ThCr2Si2-type Co$_{2}$RbSe$_{2}$ (I4/mmm)
functional: r2SCAN
largest site-resolved magnetic moment: 2.08 μB
saturation magnetisation μ_0M_s: 0.00 T
ferromagnetic stabilization energy relative to the lowest competing magnetic order: -8 meV per magnetic atom
experiment: ordered moment 0.59 μB (single crystal, for Co, SQUID-VSM magnetisation)

RbMnTi2O6 (C2/m)
functional: r2SCAN+U+rVV10
largest site-resolved magnetic moment: 3.27 μB
saturation magnetisation μ_0M_s: 0.00 T
ferromagnetic stabilization energy relative to the lowest competing magnetic order: -26 meV per magnetic atom